| Formula | Space group | System | measured | Functional | Remark | Result |
|---|---|---|---|---|---|---|
| ScSbNi<sub>2</sub>O<sub>6</sub> | R3, no. 146 | -1% biaxial strain in the (11-20) plane | unstrained ScSbNi2O6 (R3): highest zone-centre phonon = 723 cm⁻¹ (polycrystal, unpolarised Raman) | SevenNet-l3i5 (machine-learned potential) | not the ground state; without LO-TO splitting | maximum zone-center phonon frequency (no LO-TO splitting) 674 cm^-1 |
| lanthanum copper sulfide LaCuS<sub>2</sub> | Pmma, no. 51 | - | LaCuS2 (P21/c): volume = 20.86 Å³/atom (diffraction) | PBEsol | - | cell volume per atom 24 Å3/atom |
| In<sub>2</sub>Al<sub>2</sub>AsBi<sub>3</sub> | P-4m2, no. 115 | - | - | r2SCAN | - | bulk modulus K 45 GPa |
| L12 CdPt<sub>3</sub> | - | - | - | r2SCAN+rVV10 | - | density of electronic states g(E) within roughly 0.2 eV on either side of the Fermi level 0.882 states/eV per atom; average band velocity magnitude at E<sub>F</sub> 4.512 10⁵ m/s |